DFT results

When AlGaPBi [No. 9] is calculated with mBEEF (remark: doubtful: it includes the strain energy of another functional's geometry), the ΔH$_{mix}$ relative to Al$_2$PBi (I-42d) and Ga$_2$PBi (I-42d) is 4.268 meV per atom.
We ran optB88-vdW on Pt3TeSe5 [P3m1] and found that its volume is 22.6 Å³ per atom.
We ran r2SCAN on Ag$_5$Au intermetallic [No. 47] and found that its ρ is 11.78 g cm⁻³, its mean NN distance is 2.881 Å and its average distance from Au to its 12 nearest neighbors is 2.906 Å.
We ran r2SCAN on Sc2GaP [Cmcm] (+0.5% biaxial strain in the (001) plane) and found that its lowest optical phonon frequency at Γ (imaginary shown as negative) is 81.44 cm-1.
When W$_2$TiSi$_2$C$_5$ [No. 160] (+2% uniaxial strain parallel to [0001]) is calculated with r2SCAN, the a-axis length is 3.134 Å, the cell length c is 42.33 Å, the ρ is 7.356 g cm⁻³, the mean NN distance is 1.955 Å, the shortest Ti nearest-neighbour distance is 1.987 Å and the maximum first-shell bond length around titanium is 2.169 Å.
We ran PBEsol on LuMo5 [P4/mmm] (-1% uniaxial strain along [100]) and found that its volume is 16.5 Å³ per atom.
We ran HSE06 on ordered AlAs$_{0.25}$Sb$_{0.75}$ [No. 121] and found that its calculated minimum direct band gap is 1.683 eV.
When SnNi$_3$Ge$_2$ (tin nickel germanide) [No. 191] is calculated with PET-OMat-S (machine-learned potential), the bulk modulus K is 129 GPa.
When LuIr intermetallic [No. 194] (+2.4% strain along [0001], no Poisson relaxation) is calculated with PBEsol, the density of states within about 0.2 eV of the Fermi energy is 0.962 states/eV per atom, the mean Fermi speed is 3.457 10⁵ m/s, the E$_{strained}$ − E$_{unstrained}$ is 8.481 meV per atom and the tension-positive uniaxial stress is 4.934 GPa.
When c-BAs (+1.6% strain along [110], no Poisson relaxation) is calculated with PET-OMat-S (machine-learned potential), the E$_{strained}$ − E$_{unstrained}$ is 3.006 meV per atom and the tension-positive uniaxial stress is 4.351 GPa.
We ran RPA@r2SCAN on Al$_2$CF$_2$ [No. 164] and found that its heat of formation is -1.89 eV atom⁻¹.
When ScGaTe3 [Cmc21] is calculated with PET-OMat-S+D3(BJ) (machine-learned potential), the lowest optical phonon frequency at Γ (imaginary shown as negative) is 36.52 cm-1.
When Rb$_3$KBr$_4$F$_4$ [No. 38] is calculated with PBEsol, the direction-averaged hole mass m$_h$ (harmonic mean) is 2.184 m₀, the modulus of rigidity (Hill average) is 8.18 GPa, the isotropic Young's modulus in the Voigt–Reuss–Hill (VRH) scheme is 21.82 GPa, the ω$_{max}$(Γ) of the simulation cell is 299.7 cm-1, the ΔH$_{mix}$ relative to KBrF (I4/mmm) and RbBrF (I4/mmm) is 2.993 meV per atom and the polycrystalline Poisson's ratio ν (Hill average) is 0.333.
When ScNb$_2$Zn$_6$ intermetallic [No. 191] is calculated with PET-OMat-S (machine-learned potential), the stiffness matrix element C44 is 62.69 GPa, the polycrystalline Poisson's ratio ν (Hill average) is 0.268, the polycrystalline longitudinal sound velocity is 5.146 km/s, the isotropic aggregate V$_S$ is 2.899 km/s and the θ$_D$ from the mean sound velocity is 379.4 K.
We ran PBEsol on PrGaSe$_2$ (praseodymium gallium selenide) [No. 6] and found that its largest atomic spin magnetic moment is 1.937 μ_B.
We ran PBEsol on NaLiClI [No. 9] and found that its volume is 29.7 Å³ per atom.
We ran LDA on Zr$_2$N$_2$O [No. 139] and found that its stiffness matrix element C33 is 284.9 GPa, its stiffness matrix element C44 is 17.25 GPa, its polycrystalline Poisson's ratio ν (Hill average) is 0.389, its polycrystalline longitudinal sound velocity is 7.028 km/s, its isotropic aggregate V$_S$ is 2.993 km/s and its θ$_D$ from the mean sound velocity is 390.1 K.
We ran MACE-MPA-0 (machine-learned potential) on Bi$_2$In$_2$S$_3$O$_3$ [No. 1] and found that its modulus of rigidity (Hill average) is 21.70 GPa, its isotropic Young's modulus in the Voigt–Reuss–Hill (VRH) scheme is 58.76 GPa, its ω$_{max}$(Γ) of the simulation cell is 457.0 cm-1, its ΔH$_{mix}$ relative to BiInO$_3$ (R-3) and BiInS$_3$ (R-3) is 72.09 meV per atom, its polycrystalline Poisson's ratio ν (Hill average) is 0.354 and its polycrystalline longitudinal sound velocity is 3.875 km/s.
We ran PBEsol on LaYRhPd intermetallic [No. 38] (keeping the LaYRhNi lattice) and found that its density of states within about 0.2 eV of the Fermi energy is 0.590 states/eV per atom, its mean Fermi speed is 4.690 10⁵ m/s, its direction-averaged Drude plasma frequency is 4.344 eV and its ρ$_{0λ}$ averaged over transport directions is 13.57 10⁻¹⁶ Ω m².
We ran PBEsol on Pb2MgSnSe4 [P2/m] and found that its heat of formation is -0.66 eV atom⁻¹.
When TaSi (tantalum silicide) [No. 63] is calculated with HSE06, the volume is 15.1 Å³ per atom.
We ran PBEsol on Y$_2$Rh$_2$Sb (yttrium rhodium antimonide) [No. 71] and found that its density of states within about 0.2 eV of the Fermi energy is 0.464 states/eV per atom, its modulus of rigidity (Hill average) is 37.29 GPa, its isotropic Young's modulus in the Voigt–Reuss–Hill (VRH) scheme is 101.5 GPa, its direction-averaged Drude plasma frequency is 3.670 eV, its ρ$_{0λ}$ averaged over transport directions is 18.94 10⁻¹⁶ Ω m² and its polycrystalline Poisson's ratio ν (Hill average) is 0.361.
When Mn2CoGa [F-43m] (+1.2% biaxial strain in the (001) plane) is calculated with HSE06, the magnetic moment is 2.44 μB/atom. When unstrained Mn2CoGa (F-43m) is measured, the saturation moment per atom is 0.495 μB (polycrystal, 5 K, SQUID).
When Ru$_2$Rh$_4$InGa$_5$ intermetallic [No. 139] is calculated with PET-OMat-S (machine-learned potential), the isotropic aggregate V$_S$ is 2.629 km/s and the θ$_D$ from the mean sound velocity is 359.9 K.
When WCo$_3$AlCu intermetallic [No. 139] is calculated with r2SCAN, the density of states within about 0.4 eV of the Fermi energy is 0.659 states/eV per atom, the spin polarisation near the Fermi level is -9.73 % and the largest atomic spin magnetic moment is 1.633 μ_B.
We ran PET-OMAD-S (machine-learned potential) on BiAlS3 [P21/m] (remark: without LO-TO splitting) and found that its maximum zone-center phonon frequency (no LO-TO splitting) is 417 cm-1.
When TaV5 [Cmmm] is calculated with PBEsol (remark: doubtful), the ρ(300 K) is 37.7 μΩ cm.
We ran HSE06+D3(BJ) on α-SeO$_2$ (applied [110]–[001] shear of +0.75%) and found that its lowest optical phonon frequency at Γ (imaginary shown as negative) is 45.40 cm-1.
When MgYSn$_2$ intermetallic [No. 123] is calculated with PBEsol, the stiffness matrix element C13 is 44.14 GPa, the stiffness matrix element C33 is 110.7 GPa, the stiffness matrix element C44 is 29.33 GPa, the direction-averaged Drude plasma frequency is 6.415 eV, the ω$_p$ (basal plane) is 6.829 eV and the ħω_p,c is 5.495 eV.
We ran PBEsol+SOC on D022-Mn$_3$Ga and found that its density of states within about 0.2 eV of the Fermi energy is 0.767 states/eV per atom, its largest atomic spin magnetic moment is 3.008 μ_B and its magnitude of the largest atomic orbital magnetic moment is 0.019 μ_B. In experiments on it, the ordered moment is 2 μB (powder, for Mn, neutron diffraction).
When Ca4Zn [I4/mmm] is calculated with AM05 (remark: without LO-TO splitting), the maximum zone-center phonon frequency (no LO-TO splitting) is 195 cm-1.
We ran HSE06 on Mg$_3$Ir$_2$PtIn$_3$ intermetallic [No. 189] and found that its volume is 17.6 Å³ per atom.